Ta2O5 in Cmmm, (110) surface, 3.7 Å film | GGA-PBE | IP 6.82 eV
GeS, sheet | revPBE | IP 5.13 eV
chalcostibite CuSbS2 in Pnma, (100) surface, 9.2 Å film | HSE | IP 5.21 eV; vs measured: CuSbS2 (Pnma): ionisation energy 4.98 eV (XPS)
CdCl2 in R-3m, sheet, 2 layers | PBE+D3(BJ) | IP 7.98 eV
SnSi4C3Ge2 (11-20) surface in P3m1, 3.5 Å film | GGA-PBEsol | IP 4.93 eV
Ge4STe3, sheet | revTPSS (remark: doubtful) | IP 4.08 eV
In3GaSe4 in Cm, two-dimensional crystal, 2 layers | LDA (remark: doubtful) | IP 5.73 eV
monoclinic ZrO2 in P21/c, (010) surface, 10.4 Å film | PBE0@PBE | IP 5.07 eV
In4GaP2As3 (100) surface in Imm2, 6.4 Å film | PBE+D3 | IP 5.00 eV
Bi2Te3 in R-3m, two-dimensional crystal, 1 layer | LDA | IP 5.52 eV; vs measured: Bi2Te3 (R-3m): ionisation energy 5.3 eV (photoemission threshold)
ZnTe (110) surface in F-43m, 8.7 Å film | PBE+D3 | IP 5.19 eV; vs measured: ionisation energy 5.76 eV ((110) face)
HfZrO4 in P21/m, (001) surface, 7.1 Å film | RPBE (remark: doubtful: the cells may differ in a second way, such as a distortion that only some of them made, so their differences needn't come from the stated change) | IP 5.64 eV